Simulation summary

crystal  symmetry  case  measured  functional  remark  result
Cu2Pt3Rh2  R3m  -  -  PET-OMat-S (machine-learned potential)  -  formation energy -0.01 eV atom⁻¹
C2H7N3O2  P-1  at 4 GPa  -  HSE06+D3(BJ)  -  minimum optical phonon frequency ω_min at the Γ point (imaginary modes negative) 88.83 cm⁻¹
In3NP2  P3m1  -0.8% isotropic strain within the (0001) plane  -  DFT-r2SCAN  -  cell volume per atom 21.9 Å³ per atom
dialuminum tritelluride  I41md  -  -  DFT-PBEsol  -  E_onset (α = 10 μm⁻¹) 2.677 eV; optical reflectance for 589 nm light 28.61 %; n(589 nm) 3.299; optical constant k at λ = 589 nm 0.074; n(193 nm) 1.301; optical constant k at λ = 193 nm 2.241
Co3Pt5Ti  Imm2  -  -  SevenNet-l3i5 (machine-learned potential)  -  bulk modulus K 211 GPa
CuSnZr6  Pm-3  -1% [111] uniaxial strain  -  DFT-r2SCAN  -  cell volume per atom 21.1 Å³ per atom
AuPd2Te6  P-31m  +2.4% isotropic strain within the (0001) plane  -  r2SCAN-L  -  electronic density of states near the Fermi level (within about 0.2 eV) 0.547 states/eV per atom
CsBrF6  R-3m  -3% uniaxial strain along [0001]  -  DFT-PBEsol  -  energy difference ΔE with respect to the unstrained lattice 0.830 meV atom⁻¹; uniaxial stress (+ tensile, − compressive) -0.461 GPa
Al4Ni3Pt  Im-3m  -  -  HISS  -  bulk modulus K 184 GPa
ScBiO3  Cc  at 2.5 GPa  ScBiO3 (C2) at ambient pressure: volume 13.73 Å³/atom (diffraction)  DFT-PBEsol  -  cell volume per atom 13.1 Å³ per atom
GaHg2NaS4  I-42m  +2.25% isotropic strain within the (001) plane  -  DFT-r2SCAN  -  CBM effective mass 0.14 mₑ
Al5AsP2Sb2  Imm2  -  -  DFT-PBEsol  -  bulk modulus K 68 GPa
Al2Co3Ta  P4/mmm  -  -  DFT-PBEsol  -  formation energy -0.49 eV atom⁻¹
CrN4NbV2  C2/m  -  -  MACE-MPA-0 (machine-learned potential)  without LO-TO splitting  top zone-centre optical mode 531 cm⁻¹
Pt2Sn2MoWS12  C2  -  -  rev-vdW-DF2  -  formation energy -0.49 eV atom⁻¹
ScPtAgAl  F-43m  -  -  DFT-HSE06  -  minimum optical phonon frequency ω_min at the Γ point (imaginary modes negative) 70.41 cm⁻¹